Computed values

8H-silicon carbide, uniaxial strain ε = +1.5% along [1-100] | r2SCAN+D3(BJ)-ATM | cell volume per atom 10.4 Å3/atom [observed: unstrained SiC (8-layer polytype, P63mc): volume = 10.34 Å³/atom (diffraction)]
CaScZn4 in F-43m | N12 | cell volume per atom 17.9 Å3/atom
Pd7In in I4/mmm | hybrid DFT (HSE06) | cell volume per atom 15.4 Å3/atom
KCa2Cd2As3 in R-3m | DFT (LDA) | cell volume per atom 27.1 Å3/atom
MgHg2Cl6 in C2/m | HSE06+D3(BJ) | cell volume per atom 24.1 Å3/atom
Ba3LaO4 in C2/m, -3% equibiaxial strain in (001) | hybrid DFT (HSE06) | cell volume per atom 19.1 Å3/atom
SrMg2Bi2 in I4/mmm, +1% equibiaxial strain in (001) | DFT (PBEsol) | cell volume per atom 30.7 Å3/atom
1T-titanium disulfide, uniaxial strain ε = +2% along [11-20] | vdW-DF3-opt1 | cell volume per atom 18.6 Å3/atom [observed: unstrained TiS2 (P-3m1): volume = 18.96 Å³/atom (diffraction)]